## Co4RhNiAl6 [Imm2, orthorhombic], uniaxial [001] strain of +1%
HSE06 results
mean density of states in a window of roughly ±0.4 eV centred on EF: 0.274 states/eV per atom
DOS spin polarization near EF: 8.30 %
maximum atom-resolved spin moment: 1.256 Bohr magnetons

## PtAu4Zn4 [I4/mmm, tetragonal]
r2SCAN results
formation energy from the elements: -0.24 eV atom⁻¹

## NbPdSi [Pnma, orthorhombic], uniaxial [100] strain of -1%
optB86b-vdW results
mean density of states in a window of roughly ±0.4 eV centred on EF: 0.578 states/eV per atom

## ordered InSb0.5As0.5 [P-4m2, tetragonal], uniaxial [110] strain of +1%
LDA results
calculated band gap Eg: 0.00 eV
experiment: InSb0.5As0.5 (alloy, zinc blende, F-43m): band gap 0.11 eV (film, 5 K, magneto-infrared transmission)

## Ti5Co4Ag [P4/mmm, tetragonal]
PBEsol results
average volume per atom: 13.4 Å3/atom

## CuMg3O4 [R-3m, rhombohedral], at the lattice parameters of CdMg3O4
vdW-DF-C09 results
mean density of states in a window of roughly ±0.2 eV centred on EF: 0.516 states/eV per atom
DOS spin polarization near EF: -99.94 %
maximum atom-resolved spin moment: 0.570 Bohr magnetons

## TaW2Ga [Ama2, orthorhombic]
r2SCAN results
mean density of states in a window of roughly ±0.2 eV centred on EF: 0.370 states/eV per atom

## MoNi9As2 [P4/mmm, tetragonal]
MACE-MPA-0 (machine-learned potential) results
minimum optical phonon frequency ω_min at the Γ point (imaginary modes negative): 64.83 1/cm

## MnBr3 [R-3], spins ferromagnetic
rev-vdW-DF2 results
maximum atom-resolved spin moment: 3.719 Bohr magnetons

## NaAu3HfTe4 [P-43m, cubic], (001)-plane biaxial strain: +3.6%, cell clamped out of plane
HSE06 results
mean nearest-neighbour distance: 2.809 Å
d_min(Te–first shell): 2.729 Å
distance from Te to its farthest first-shell neighbor: 3.081 Å

## SiP2O7 [P63/m], -2% biaxial strain in the (0001) plane
revTPSS results
calculated Eg^dir: 6.356 eV

## ordered Mg0.5Zn0.5SnO2 [Pmm2, orthorhombic]
r²SCAN+rVV10 results
remark: doubtful: it includes the strain energy of another functional's geometry
formation energy from the elements: -1.62 eV atom⁻¹